First-principles data

With LAK, we obtain for Ti2ZnSb3 in P-4m2 a cell volume per atom of 21.0 Å^3/atom.
Calculations on wurtzstannite Cu$_2$ZnSnSe$_4$ with r2SCAN0 yield a cell volume per atom of 23.1 Å^3/atom. Experimentally, Cu2ZnSnSe4 (I-42m) has a volume of 22.93 Å³/atom (diffraction).
Calculations on ScCu$_2$YO$_4$ in P$\bar{3}$m1 with r2SCAN meta-GGA yield a cell volume per atom of 14.0 Å^3/atom.
With DFT-LDA, we obtain for MgCu2Ga in C2/m a cell volume per atom of 13.3 Å^3/atom.
With HSEsol+SOC, we obtain for TiAuZn2 in Fm-3m a cell volume per atom of 14.7 Å^3/atom.
With HSE06 hybrid DFT, we obtain for TiMnRhGe in F$\bar{4}$3m (-0.8% isotropic strain within the (001) plane) a cell volume per atom of 12.9 Å^3/atom.
Calculations on MgZnO2 in P4/nmm (at 4 GPa) with DFT-LDA yield a cell volume per atom of 9.1 Å^3/atom.
Calculations on IrAg$_7$ in Fm$\bar{3}$m (+3% isotropic strain within the (001) plane) with r2SCAN+SOC yield a cell volume per atom of 16.9 Å^3/atom.
Calculations on O3-NaCoO2 in R-3m (+1% biaxial strain in the (0001) plane) with AM05+U yield a cell volume per atom of 9.4 Å^3/atom.
With HISS, we obtain for BaAu$_2$P$_4$ in Fddd (-1% isotropic strain within the (010) plane) a cell volume per atom of 23.2 Å^3/atom. Experimentally, unstrained BaAu2P4 (Fddd) has a volume of 22.54 Å³/atom (293 K, diffraction).
With PET-MAD-S 1.6+D3(BJ) (machine-learned potential), we obtain for MgTe in P4$_2$/mnm a cell volume per atom of 34.6 Å^3/atom. As measured, MgTe (P63mc) has a volume of 33.00 Å³/atom (diffraction).
With r2SCAN meta-GGA, we obtain for MgAl$_2$HfO$_6$ in R3 a cell volume per atom of 9.7 Å^3/atom.
Calculations on KCdP in P6$_3$/mmc with vdW-DF3-opt1 yield a cell volume per atom of 26.8 Å^3/atom.
With r2SCAN meta-GGA, we obtain for BaPdO$_3$ in P6$_3$22 a cell volume per atom of 17.1 Å^3/atom.
Calculations on Mg$_2$Cu$_6$C in Fm$\bar{3}$m with HSE12 yield a cell volume per atom of 12.7 Å^3/atom.
Calculations on AlGaO$_2$ in Imm2 with MACE-MPA-0 (machine-learned potential) (remark: doubtful: it relaxed to a cell whose proportions differ from the given one's by over 8%) yield a cell volume per atom of 13.2 Å^3/atom.
With DFT (PBEsol), we obtain for rhombohedral KNbO3 in R3m (+1.6% biaxial strain in the (11-20) plane) a cell volume per atom of 13.1 Å^3/atom. As measured, unstrained KNbO3 (P4mm) has a volume of 12.98 Å³/atom (diffraction).
Calculations on Ba$_2$SrZn$_2$ in P$\bar{3}$m1 with vdW-DF3-opt2 yield a cell volume per atom of 36.6 Å^3/atom.
With r2SCAN meta-GGA, we obtain for Ba$_2$AgAu in P3m1 a cell volume per atom of 43.7 Å^3/atom.
With DFT (PBEsol), we obtain for In2O in P63mc a cell volume per atom of 19.2 Å^3/atom.
Calculations on perovskite KTaO$_3$ (initially P4mm) with DFT (PBEsol) yield a cell volume per atom of 12.7 Å^3/atom. Measurements on it find a volume of 12.69 Å³/atom (298 K, diffraction).
Calculations on Pb5SnS5Te in P3m1 with r2SCAN+rVV10 yield a cell volume per atom of 28.2 Å^3/atom.
With DFT (PBEsol), we obtain for Ca$_2$Pd$_2$Ru$_2$SiGe$_3$ in C2 a cell volume per atom of 17.5 Å^3/atom.
Calculations on Rh$_3$Sb in I4/mmm with HSE06 hybrid DFT yield a cell volume per atom of 14.9 Å^3/atom.